Q: What does PBEsol give for MgAuP in P3m1, No. 156?
A: The bulk modulus is 78 GPa.

Q: What does PBEsol give for Ru4IrCo5 in P3m1?
A: The bulk modulus is 282 GPa.

Q: What does LDA give for cubic antiperovskite Ca3GeO in Pm-3m?
A: The bulk modulus is 71 GPa.

Q: What does r²SCAN give for post-perovskite CaSnO₃?
A: The bulk modulus is 149 GPa.
In experiments on CaSnO3 (Pnma), the bulk modulus is 167.2 GPa (powder, ultrasonic interferometry).

Task: estimate the PET-MAD-S 1.6 (machine-learned potential) result for Nb5Mo4 in P-3m1.
Answer: bulk modulus 145 GPa

Q: What does PBEsol give for HfNb₂Mo₈ in C2/m, No. 12?
A: The bulk modulus is 241 GPa.

Q: What does LDA give for Na₂AgCl₃ in C2/m, No. 12?
A: The bulk modulus is 42 GPa.

Task: estimate the PBEsol result for CsCaHClF in Pmmm.
Answer: bulk modulus 32 GPa

Q: What does SevenNet-l3i5 (machine-learned potential) give for ordered Ba₀.₅Sr₀.₂₅Ca₀.₂₅ in R3m, No. 160?
A: The bulk modulus is 9 GPa.

Task: estimate the r²SCAN result for MgCd₂HgTe₄ in I4̄, No. 82.
Answer: bulk modulus 40 GPa

Q: What does PBEsol give for Rb₂MgI₄ in I4/mmm, No. 139?
A: The bulk modulus is 14 GPa.

Task: estimate the r²SCAN result for ordered Mg₂Si₀.₇₅Ge₀.₂₅ in Pm3̄m, No. 221.
Answer: bulk modulus 59 GPa